Simulation summary

Within DFT-PBE, MgO [Fm-3m] (+2.4% biaxial strain in the (001) plane, other dimensions held) is found to have a lowest optical-branch frequency at the BZ center (negative for an imaginary mode) of 301.9 cm^-1, an orientationally averaged electronic relative permittivity εr,∞ of 3.231, an orientationally averaged refractive index in the long-wavelength limit of 1.798 and a birefringence Δn (ne − no) of -0.017. When unstrained MgO (Fm-3m) is measured, the refractive index is 1.7 (approximate). When unstrained MgO (rocksalt, Fm-3m) is measured, the electronic permittivity is 2.95 (single crystal, 295 K, infrared reflectance).
VMn [Pm-3m] was studied in WC, where its atomic volume equals 11.5 Å³ per atom. In the lab, it shows a volume of 12.19 Å³/atom (diffraction).
LiMgCr3O7 [#11] was studied in DFT (r2SCAN), where its maximum site-projected spin moment equals 2.710 μB.
Sn7Si [#156] (+0.75% equibiaxial strain in (10-10)) was studied in PBE0 (remark: doubtful: the step to a band edge, which was taken from another method's bands, may not hold here), where its computed electronic band gap equals 0.19 eV.
A freestanding sheet of VSn2S6 (biaxially strained in plane by +2%) was studied in DFT (LDA), where its magnetic moment equals 0.08 Bohr magnetons per atom.
Zr2AlN3 [I4/mmm] was studied in DFT-PBEsol, where its atomic volume equals 10.9 Å³ per atom.
Within DFT-PBE, LiAg2 [#189] (remark: doubtful: the k-mesh, or the interpolation on it, may be too coarse) is found to have an average DOS within approximately ±0.2 eV of the Fermi level of 0.249 states/eV per atom.
Within rev-vdW-DF2, BN [#187] (ε_biax = +3% in the (0001) plane, all other strains zero) is found to have a strain energy of 49.62 meV/atom and an average in-plane stress (σxx + σyy)/2 (tensile > 0) of 28.30 GPa.